First-principles data

Q: What does GGA-PBEsol give for Al_Yb⁰ in YbGa₂Al₂ (space group I4/mmm, #139) (simulation box of 25 atoms)?
A: The density of states within about 0.4 eV of the Fermi level is 1.044 states/eV per atom.

Task: estimate the WC result for a (10-10) thin film of Cs₂CaCdI₆ (roughly 7 angstroms thick).
Answer: calculated band gap 2.65 eV

Task: estimate the r²SCAN-L result for La_Pu in PuH₂ (space group Fm-3m, #225) (substitution level 1/8) (remark: not the ground state).
Answer: density of states within about 0.4 eV of the Fermi level 0.855 states/eV per atom, spin polarisation near the Fermi level 65.22 %, net spin moment of the cell 36.59 μB and largest spin moment on one atom 5.163 μB

Q: What does MACE-MPA-0+D3(BJ) (machine-learned potential) give for Be2GeSiAs3P (space group P1)?
A: The bulk modulus is 92 GPa.

Task: estimate the MACE-MPA-0 (machine-learned potential) result for Pb_Ti in rhombohedral BaTiO₃ (space group R3m, #160) (substitution level 1/7).
Answer: substitution energy 7.38 eV

Task: estimate the EAM (force field) result for TaPt₁₄Cu (space group P4/mmm, #123).
Answer: bulk modulus 264 GPa

Q: What does MACE-MPA-0 (machine-learned potential) give for Ru₂CoNi (space group R-3m, #166)?
A: The elastic constant C44 is 120.1 GPa, the Poisson's ratio (Hill average) is 0.276, the longitudinal speed of sound in a polycrystal is 6.269 km/s, the transverse speed of sound in a polycrystal is 3.488 km/s and the elastic Debye temperature is 497.2 K.

Task: estimate the r²SCAN result for the (100) face of TiW₃N₄ (space group Imm2, #44) (film thickness 4.3 Å).
Answer: surface energy 2.81 J/m²

Q: What does GGA-PBEsol give for La₃Al₃TlSn₂ (space group Cm, #8)?
A: The density of states within about 0.4 eV of the Fermi level is 0.409 states/eV per atom and the energy of mixing from La3Tl4Sn2 and La3Al4Sn2 in the C2/m structure is 22.35 meV/atom.

Task: estimate the GGA-PBEsol result for Ag_Nb in L10 NbIr (substitution level 1/16).
Answer: substitution energy 1.76 eV

Task: estimate the DFT-LDA result for Nb₃ZnIn₂ (space group P4/mmm, #123).
Answer: density of states within about 0.4 eV of the Fermi level 0.517 states/eV per atom

Q: What does r²SCAN give for the (001) surface of Ca2LaSbO6 (space group P21/c) (16.5 Å film) (remark: doubtful: the cells may differ in a second way, such as a distortion that only some of them made, so their differences needn't come from the stated change)?
A: The electron affinity is 1.00 eV.

Task: estimate the HISS+SOC result for the (100) face of ScTaO₄ (space group Pmn2₁, #31) (film thickness 7.8 Å).
Answer: ionization potential 9.12 eV

Task: estimate the r²SCAN result for the (100) face of Zr₃CoGe₂ (space group Pnma, #62) (film thickness 16.0 Å).
Answer: surface energy 1.75 J/m²

Q: What does HISS give for Mo2CSi (space group P-6m2)?
A: The calculated band gap is 0.00 eV.

Task: estimate the r²SCAN result for Va_S⁰ (4-fold site) in Bi₅S₈ (space group F-43m, #216) (simulation box of 26 atoms).
Answer: density of states within about 0.4 eV of the Fermi level 0.006 states/eV per atom

Task: estimate the HISS result for Zn_Au (site 4 of 5) in Pt₃Au₁₂Ag (space group P4/mmm, #123) (substitution level 1/24).
Answer: density of states within about 0.4 eV of the Fermi level 0.226 states/eV per atom

Task: estimate the MACE-MPA-0 (machine-learned potential) result for the (001) face of MnTiF₆ (space group Fm-3m, #225) (film thickness 15.8 Å).
Answer: surface energy 0.33 J/m²

Task: estimate the HSE result for Va_S⁰ (next to 4 Zn) in CdZn₂S₂Se (space group P6₃mc, #186) (relative to the pure elements, supercell of 48 atoms).
Answer: formation energy 3.81 eV

Task: estimate the HSE result for the (110) face of Y₅ScAl₄ (space group P4/mmm, #123) (film thickness 10.1 Å) (remark: doubtful: it includes the strain energy of another functional's geometry).
Answer: surface energy 1.15 J/m²

Task: estimate the PBEsol+D3(BJ) result for a sheet of HgHI (space group P1) (1 layer).
Answer: electron affinity 4.27 eV

Q: What does vdW-DF2 give for Ni_Pt in FePtPdCu (space group I-4m2, #119) (substitution level 1/8)?
A: The density of states within about 0.4 eV of the Fermi level is 0.639 states/eV per atom, the spin polarisation near the Fermi level is -50.94 %, the net spin moment of the cell is 29.92 μB and the largest spin moment on one atom is 3.016 μB.

Q: What does HSE give for the (100) surface of BaMgBiF (space group P4/nmm) (11.6 Å film)?
A: The calculated smallest direct gap is 1.167 eV.
In the lab, bulk BaMgBiF (LaOAgS-type (1111) tetragonal, P4/nmm) shows a band gap of 0.9 eV (powder, diffuse reflectance).

Q: What does vdW-DF-cx give for the (11-20) face of Cd₂HgSSe₂ (space group P3m1, #156) (film thickness 10.6 Å)?
A: The ionization potential is 5.63 eV.